Simulation summary

[PBE] MoSeTe (P6₃mc): direction-averaged hole mass mh (harmonic mean) = 0.964 mₑ
[MACE-MPA-0 (machine-learned potential)] wurtzite beryllium oxide (P6₃mc), -1% biaxial strain parallel to (0001): volume = 7.0 A^3/atom [experiment: unstrained BeO (P63mc): volume = 6.90 Å³/atom (diffraction)]
[SevenNet-0 (machine-learned potential)] In₅P₃As₂ (R3m), +1% uniaxial strain parallel to [0001]: strain energy Es = 0.574 meV atom⁻¹, applied uniaxial stress (σ > 0 for tension) = 0.671 GPa
[r2SCAN] TiSi (Cmmm), -0.8% biaxial strain in the (010) plane: density of states within about 0.2 eV of the Fermi energy = 0.526 states/eV per atom, strain energy Es = 1.580 meV atom⁻¹, average in-plane normal stress (+ tensile, − compressive) = -1.819 GPa